crystal, symmetry, system, functional, volume [Å^3/atom], observed
La₂AgAuIn₂Ga₄, C2, -1.6% isotropic strain within the (001) plane, DFT (r2SCAN), 21.8, -
PdNi2InSb, P3m1, at 5 GPa, r²SCAN+rVV10, 15.6, -
TiMoSi₂, Immm, -, DFT-PBEsol, 14.1, -
4H-Ge, P6₃/mmc, uniaxial [112̄0] strain of -0.8%, DFT (r2SCAN), 22.7, "unstrained Ge (Fd-3m): volume = 22.63 Å³/atom (298 K, diffraction)"
In₃Ga₄P₆As, R3m, +3% isotropic strain within the (0001) plane, GFN1-xTB (tight binding), 24.9, -
ZrGeO₄, Cmmm, -, DFT (r2SCAN), 11.1, ZrGeO4 (I41/a): volume = 10.41 Å³/atom (diffraction)
VCr, C2/c, -, DFT (r2SCAN), 12.2, -
BaMg₂O₃, Immm, under 4 GPa, DFT (r2SCAN), 12.8, -
AuRh, P6̄m2, -, r²SCAN+rVV10, 15.7, -
LaAs₂O₄Br, P4/mmm, -, DFT-PBEsol, 15.3, -
CdZn₇S₆Se₂, P3m1, -, Stillinger-Weber (force field), 21.2, -
CsRbLi₂HfSe₄, P2, -, hybrid DFT (HSE06), 31.6, -
V₂CuGa, Pmmm, -, PET-MAD-S 1.6 (machine-learned potential), 13.0, -
Zn7S4Te3, R3m, -, Stillinger-Weber (force field), 23.5, -
Ga₂STe₂, Imm2, -, DFT-PBEsol, 27.8, -
Sc₂MnRu₂Sn, P3̄m1, -, MACE-MPA-0 (machine-learned potential), 16.5, -